First-principles data

GGA-PBE predicts that cubic perovskite BZO has a cell volume per atom of 15 Å^3/atom. When it is measured, the volume is 14.73 Å³/atom (diffraction).
LAK predicts that stolzite (lead(II) tungstate) has a cell volume per atom of 16 Å^3/atom. When it is measured, the volume is 15.04 Å³/atom (290 K, diffraction).
r²SCAN0 predicts that defect chalcopyrite cadmium indium telluride [I-4, no. 82] has a cell volume per atom of 36 Å^3/atom. When it is measured, the volume is 34.10 Å³/atom (diffraction).
BEEF-vdW gives orthorhombic cobalt monophosphide a cell volume per atom of 12 Å^3/atom. In the lab, CoP (Pnma) shows a volume of 11.66 Å³/atom (diffraction).
HSE06+D3 gives columbite calcium metaniobate a cell volume per atom of 12 Å^3/atom. In the lab, it shows a volume of 12.41 Å³/atom (diffraction).
MS2 gives C15 HfCo2 [Fd-3m, no. 227] a cell volume per atom of 13 Å^3/atom. In experiments on it, the volume is 13.68 Å³/atom (diffraction).
rVV10 predicts that γ-tin(IV) nitride has a cell volume per atom of 14 Å^3/atom.
PET-OMATPES (a learned potential that was trained on r²SCAN), at its own relaxed structure and not DFT's predicts that GdNi [Cmcm, no. 63] has a cell volume per atom of 20 Å^3/atom. When it is measured, the volume is 20.66 Å³/atom (diffraction).
BEEF-vdW gives zinc-blende gallium antimonide a cell volume per atom of 31 Å^3/atom.
OFR2 predicts that B2 PdAl [Pm-3m, no. 221] has a cell volume per atom of 14 Å^3/atom.
r²SCAN predicts that Cs2CuNbSe4 [Fddd, no. 70] has a cell volume per atom of 34 Å^3/atom. As measured, Cs2CuNbSe4 (Fddd) has a volume of 33.39 Å³/atom (293 K, diffraction).
LAK gives sodium triborate [P21/c, no. 14] a cell volume per atom of 11 Å^3/atom. As measured, NaB3O5 (P21/c) has a volume of 11.12 Å³/atom (diffraction).
PBE0 gives α-yttrium a cell volume per atom of 34 Å^3/atom. Experimentally, it has a volume of 33.79 Å³/atom (diffraction).
HSE gives LiInS2 [Pna21] a cell volume per atom of 23 Å^3/atom. When it is measured, the volume is 22.43 Å³/atom (diffraction).
MS2 gives layered LiVO2 [R-3m, no. 166] a cell volume per atom of 9 Å^3/atom.
HSEsol predicts that AlTi4N3 [P63/mmc, no. 194] has a cell volume per atom of 11 Å^3/atom. In the lab, it shows a volume of 11.33 Å³/atom (diffraction).
AM05 predicts that alpha-bismuth trioxide [P21/c, no. 14] has a cell volume per atom of 17 Å^3/atom. Experimentally, it has a volume of 16.51 Å³/atom (diffraction).
PET-OMat (a learned potential that was trained on PBE), at its own relaxed structure and not DFT's gives cubic La2O3 [Ia-3] a cell volume per atom of 19 Å^3/atom. In experiments on La2O3 (Ia-3), the volume is 18.62 Å³/atom (diffraction).
LDA predicts that Lu5Ge3 [P63/mcm, no. 193] has a cell volume per atom of 21 Å^3/atom.
AM05 predicts that PbTaSe2 [P-6m2, no. 187] has a cell volume per atom of 24 Å^3/atom. As measured, it has a volume of 23.96 Å³/atom (diffraction).
r²SCAN+D4 predicts that L21 Cu2NiSn has a cell volume per atom of 13 Å^3/atom. In experiments on it, the volume is 13.26 Å³/atom (diffraction).
BLYP gives alpha-KYbW a cell volume per atom of 14 Å^3/atom.
r²SCAN+D4 gives Heusler Ru2HfSn [Fm-3m, no. 225] a cell volume per atom of 16 Å^3/atom.
r²SCAN+D4 predicts that B4 zinc(II) oxide has a cell volume per atom of 12 Å^3/atom. As measured, it has a volume of 11.90 Å³/atom (293 K, diffraction).